Calculated properties

rhombohedral ordered Zn0.25Cd0.75Te (R3m) | PET-OMAD-S+D3(BJ) (machine-learned potential) (remark: without LO-TO splitting) | highest phonon wavenumber at q = 0 (without LO–TO splitting): 193 cm⁻¹
tetragonal BaLaPd2 (P4/mmm) | WC (remark: without LO-TO splitting) | highest phonon wavenumber at q = 0 (without LO–TO splitting): 136 cm⁻¹
L12 TiPd3 (Pm-3m) | MEAM (force field) (remark: without LO-TO splitting) | highest phonon wavenumber at q = 0 (without LO–TO splitting): 260 cm⁻¹
Na2MgZnSTe2 (Cm) | PBEsol (remark: without LO-TO splitting) | highest phonon wavenumber at q = 0 (without LO–TO splitting): 374 cm⁻¹
tetragonal Cs2Li2OIBr (I4mm) | r2SCAN+D3(BJ)-ATM (remark: without LO-TO splitting) | highest phonon wavenumber at q = 0 (without LO–TO splitting): 403 cm⁻¹
monoclinic lead dioxide (C2/m) | PBEsol (remark: without LO-TO splitting) | highest phonon wavenumber at q = 0 (without LO–TO splitting): 608 cm⁻¹ [experimental value: PbO2 (P42/mnm): highest zone-centre phonon = 653 cm⁻¹ (Raman)]
tetragonal RuAu (P4/nmm), at the lattice parameters of NiAu | PBEsol (remark: without LO-TO splitting) | highest phonon wavenumber at q = 0 (without LO–TO splitting): 302 cm⁻¹
AuInS2 (R-3m) | PBEsol (remark: without LO-TO splitting) | highest phonon wavenumber at q = 0 (without LO–TO splitting): 420 cm⁻¹